| crystal | symmetry | system | method | remark | result | experiment |
|---|---|---|---|---|---|---|
| PtNi3GeSi3 | Pm | -1.5% uniaxial strain along [100] | PBE | - | N(E) within ~0.2 eV of EF 0.303 states/eV per atom | - |
| Sr2TiRuO6 | I4/m, no. 87 | -0.5% biaxial strain in the (100) plane | PBE | - | N(E) within ~0.2 eV of EF 0.579 states/eV per atom; strain energy 0.671 meV/atom; average in-plane stress (tensile positive) -1.630 GPa | - |
| Ba2FeTaO6 | P4/mmm | -4.5% uniaxial strain along [110] | PBEsol | not the ground state | N(E) within ~0.2 eV of EF 0.219 states/eV per atom; spin polarisation near the Fermi level -51.51 %; maximum local spin moment 3.180 μB; strain energy 21.96 meV/atom; uniaxial stress (tension positive) -12.01 GPa | - |
| Li2TaOsO6 | R3, no. 146 | +1.2% biaxial strain in the (0001) plane | LDA | - | N(E) within ~0.2 eV of EF 0.535 states/eV per atom; spin polarisation near the Fermi level 31.63 %; maximum local spin moment 0.957 μB | - |
| B2 BeNi | - | - | revTPSS | - | N(E) within ~0.2 eV of EF 0.469 states/eV per atom; mean Fermi speed 4.521 10⁵ m/s | - |
| B2 AuTi | - | - | PBEsol | - | N(E) within ~0.2 eV of EF 1.379 states/eV per atom; mean Fermi speed 2.698 10⁵ m/s; spin polarisation near the Fermi level 24.12 %; maximum local spin moment 0.458 μB | AuTi (orthorhombic Pmma): ordered moment 0.15 μB (for Ti, neutron diffraction) |
| rock-salt TiN | Fm-3m | - | PBE | - | N(E) within ~0.2 eV of EF 0.424 states/eV per atom; mean Fermi speed 7.040 10⁵ m/s | - |
| PtCu2Al | C2/m, no. 12 | +2% uniaxial strain along [100] | PBEsol | - | N(E) within ~0.2 eV of EF 0.299 states/eV per atom; mean Fermi speed 8.350 10⁵ m/s | - |
| L10 NiFe | - | started as P4/mmm | PBE | - | N(E) within ~0.2 eV of EF 0.636 states/eV per atom; mean Fermi speed 4.658 10⁵ m/s; spin polarisation near the Fermi level -45.50 %; maximum local spin moment 2.631 μB; total energy with respect to the CuPt structure type -68.03 meV/atom | NiFe (alloy, Fm-3m): ordered moment 2.6 μB (for Fe, neutron diffuse scattering) |
| Co | Im-3m, no. 229 | - | PBEsol | - | N(E) within ~0.2 eV of EF 1.562 states/eV per atom; mean Fermi speed 3.125 10⁵ m/s; spin polarisation near the Fermi level -82.81 %; maximum local spin moment 1.755 μB | Co (Im-3m): ordered moment 1.7 μB (film, for Co) |
| Pt2GeSi | Pmn2_1, no. 31 | - | RPBE | - | N(E) within ~0.2 eV of EF 0.258 states/eV per atom | - |
| CrPbO4 | Cmmm, no. 65 | on the lattice of CrSnO4 | PBEsol | - | N(E) within ~0.2 eV of EF 0.423 states/eV per atom; spin polarisation near the Fermi level 99.27 %; maximum local spin moment 1.942 μB | - |